Within HSE06, the (100) surface of HfPd2Si2 (I4/mmm) (7.8 Å film) (remark: doubtful: it includes the strain energy of another functional's geometry) is found to have a γ_surf of 1.9 J/m².
Within SOGGA, Ru5Rh (Cm) is found to have a near-Fermi-level density of states (DOS, window half-width ≈ 0.2 eV) of 0.848 states/eV per atom.
Within PBEsol, MgPrPtIn3 (Pmma) is found to have a computed band gap of 0.0 eV.
Within TM, Hf₂O (Pnnm) is found to have a near-Fermi-level density of states (DOS, window half-width ≈ 0.2 eV) of 0.291 states/eV per atom.
W₄TeS₇ (Pm) was studied in vdW-DF2 (remark: doubtful: it includes the strain energy of another functional's geometry), where its mixing energy relative to WTe₂ and WS₂ in the Pmn21 structure equals -3.574 meV per atom.
VCoSi(112̄0) (P6₃mc) (slab thickness = 7.7 Å) was studied in r2SCAN, where its near-Fermi-level density of states (DOS, window half-width ≈ 0.2 eV) equals 0.950 states/eV per atom.
Within PBEsol, a neutral indium-site vacancy (V(In)) (site 3 of 4) in In₈P₇As (Pmmm) (32-atom cell, μ_i = μ_i(pure element)) (remark: doubtful) is found to have a defect formation enthalpy ΔH_f of 2.1 eV.
CaTaN2 (R-3m) was studied in HSE06 (remark: doubtful: it includes the strain energy of another functional's geometry), where its E_form equals -1.3 eV per atom. In experiments on it, the formation enthalpy is -643.7 kJ/mol (powder, high-temperature oxide melt drop solution calorimetry).
Within r2SCAN, a neutral palladium-site vacancy (V(Pd)) (site 1 of 3) in Sr₂MgPd₄Sb₃ (P4̄m2) (30 atoms/cell) is found to have a mean outward displacement of first-shell atoms from the defect site of -0.036 Å and a maximum displacement of a host atom from its unrelaxed position of 0.081 Å.
Within SCAN, a neutral palladium-site vacancy (V(Pd)) in Co₂PdAl₃ (P4/mmm) (24 atoms/cell) is found to have a near-Fermi-level density of states (DOS, window half-width ≈ 0.4 eV) of 0.370 states/eV per atom.
Sr₂Ca₆Ir (Fm3̄m) was studied in PET-MAD-S 1.6 (machine-learned potential), where its lowest optical phonon frequency at Γ (imaginary shown as negative) equals 52.26 1/cm.
Ti₄Cu₃O₁₂ (Im3̄) was studied in r2SCAN, where its lattice parameter a equals 7.311 Å.
Y₅ScPt₆ (C2/m) was studied in vdW-DF-C09, where its near-Fermi-level density of states (DOS, window half-width ≈ 0.4 eV) equals 0.590 states/eV per atom.
A neutral germanium antisite on the selenium site (Ge(Se)) (site 5 of 5) in Sn₃Ge₂Se₁₀ (P3̄m1) (45 atoms/cell) was studied in LDA, where its near-Fermi-level density of states (DOS, window half-width ≈ 0.4 eV) equals 0.315 states/eV per atom.
Within HISS, the (10-10) surface of PdCu3 (P63/mmc) (9.0 Å film) is found to have a vacuum work function of 4.8 eV.
ZrFeRhGa (F4̄3m) was studied in MACE-MPA-0 (machine-learned potential), where its compression modulus equals 162 GPa.
The (010) surface of CaIrO4 (P21/c) (10.3 Å film) was studied in r2SCAN+D3(BJ)-ATM (remark: doubtful: it includes the strain energy of another functional's geometry), where its γ_surf equals 1.1 J/m².
Within HSE06, Ba2CaBiO6 (R-3) (remark: doubtful: it includes the strain energy of another functional's geometry) is found to have an E_form of -2.0 eV per atom.
Calcium incorporated on the vanadium sublattice (Ca(V)) in D022 VAl₃ (on 1 of 9 sublattice sites) was studied in rev-vdW-DF2, where its near-Fermi-level density of states (DOS, window half-width ≈ 0.4 eV) equals 0.343 states/eV per atom.
BaCaZnP₂(100) (Cmc2₁) (slab thickness = 8.3 Å) was studied in r2SCAN, where its ionization potential (IP) equals 3.5 eV.
Within HSE06, silicon incorporated on the oxygen sublattice (Si(O)) (site 3 of 5) in monoclinic Y₂O₃ (on 1 of 27 sublattice sites) is found to have a computed widest DOS gap near the Fermi level E_F of 2.105 eV, a computed HOMO-LUMO energy gap ΔE_HL of 1.398 eV, a total magnetic moment per cell of 2 μB and a maximum local spin moment of 0.798 μB. In the lab, undoped Y2O3 (Ia-3) shows a band gap of 5.7 eV.
Ca₂N₂I (C2/c) was studied in r2SCAN, where its E_form equals -1.2 eV per atom.
Within rVV10, selenium incorporated on the sulfur sublattice (Se(S)) (site 8 of 8) in HfZr₂TiS₈ (P1) (on 1 of 16 sublattice sites) (remark: doubtful: it relaxed to a cell whose proportions differ from the given one's by over 8%) is found to have a substitution energy E_sub of 0.7 eV.
A neutral Zn-on-Ir antisite in YIrZn4 (F-43m) (24-atom cell) was studied in HSE06, where its computed HOMO-LUMO energy gap ΔE_HL equals 0.000 eV.